{"formula": "intermetallic SrPb3", "sg": "Pm-3m", "case": "+3% (111) biaxial strain", "xc": "SCAN", "volume [Å³ per atom]": 32.2, "experiment": "unstrained SrPb3 (P4/mmm): volume = 30.84 Å³/atom (diffraction)"}
{"formula": "magnesium zinc oxide Mg2ZnO3", "sg": "I4/mmm", "case": "+0.75% (001) biaxial strain", "xc": "DFT-LDA", "volume [Å³ per atom]": 9.4}
{"formula": "tungsten molybdenum oxide WMoO6", "sg": "P4/n", "xc": "PET-OMat-S (machine-learned potential)", "volume [Å³ per atom]": 14.1}
{"formula": "Cr2TeO6", "sg": "P42/mnm", "case": "+1.5% biaxial strain in the (001) plane", "xc": "DFT (PBE)", "remark": "not the ground state", "volume [Å³ per atom]": 11.0, "experiment": "unstrained Cr2TeO6 (P42/mnm): volume = 10.35 Å³/atom (diffraction)"}
{"formula": "InGaSb2", "sg": "Cm", "xc": "DFT (PBEsol)", "volume [Å³ per atom]": 31.5}
{"formula": "lutetium tin oxide Lu2Sn2O7", "sg": "C2/m", "xc": "DFT (PBEsol)", "volume [Å³ per atom]": 15.4}
{"formula": "Cs2CuF4", "sg": "I4/mmm", "case": "at 2 GPa", "xc": "DFT (PBEsol)", "volume [Å³ per atom]": 17.5}
{"formula": "Rb2VW5O18", "sg": "Cmmm", "xc": "PBE+U", "volume [Å³ per atom]": 14.4}
{"formula": "MgGeN2", "sg": "R3m", "case": "5 GPa", "xc": "DFT (PBEsol)", "volume [Å³ per atom]": 11.6}
{"formula": "Al8P2As3Sb3", "sg": "P3m1", "xc": "MACE-MPA-0 (machine-learned potential)", "volume [Å³ per atom]": 24.9}
{"formula": "tungsten molybdenum chromium nitride W2MoCrN4", "sg": "Cm", "case": "+1.5% (100) biaxial strain", "xc": "PET-OMat-S (machine-learned potential)", "volume [Å³ per atom]": 9.9}
{"formula": "Si2GeSn", "sg": "P3m1", "case": "-1.6% uniaxial strain along [11-20]", "xc": "GFN1-xTB (tight binding)", "volume [Å³ per atom]": 24.7}
{"formula": "macedonite (PbTiO3)", "case": "+1.6% (001) biaxial strain", "xc": "PBEsol+U", "volume [Å³ per atom]": 12.5, "experiment": "unstrained PbTiO3 (P4mm): volume = 12.62 Å³/atom (298 K, diffraction)"}
{"formula": "magnesium aluminum titanium oxide MgAl2TiO6", "sg": "P4/mmm", "xc": "MACE-MPA-0 (machine-learned potential)", "volume [Å³ per atom]": 9.6}
{"formula": "intermetallic Mn6AlIn", "sg": "Pm-3", "xc": "DFT (PBE)", "volume [Å³ per atom]": 12.5}
{"formula": "PtGe4Se2Te3", "sg": "Cm", "xc": "PET-MAD-S 1.6 (machine-learned potential)", "volume [Å³ per atom]": 24.0}